DFT results

Compound & Symmetry & Theory & Result & expt. \\
\hline
CaY₇B₁₆ & P6/mmm & r2SCAN & magnetic moment 0.0 Bohr magnetons per atom & - \\
La₃₁YCTe₂₃(1 -1 1) & P1 & r2SCAN+rVV10 & surface energy 0.9 J/m^2 & - \\
NbS₂Cl₂ & C2/m & r2SCAN+D4 & magnetic moment 0.0 Bohr magnetons per atom & - \\
Bi₂O₂Se & I4/mmm & r2SCAN & cell volume per atom 19 Å3/atom & volume = 18.49 Å³/atom (diffraction) \\
K3Zn2(OH)2F5 & C2 & r2SCAN & density 3.65 g/cm3; decomposition energy ΔEd (compound minus competing phases) 45 meV per atom; atomization energy per atom 3.70 eV atom⁻¹ & - \\
ZnBrCl & I212121 & r2SCAN & computed direct band gap 4.31 eV & - \\
Ca₃Lu₂Ge₅(3 0 1) & Pnma & r2SCAN & vacuum work function 2.7 eV & - \\
Ca(N3)2 & Fddd & r2SCAN & ⟨γ⟩_Wulff 0.29 J/m^2; dominant facet family's share of the equilibrium crystal shape (ECS) area 56 %; flatness of the equilibrium crystal shape 1.17; degree of elongation of the equilibrium particle shape 1.62; sphericity of the equilibrium crystal shape 0.85; E_f of a 5 nm nanoparticle -0.168 eV atom⁻¹ & - \\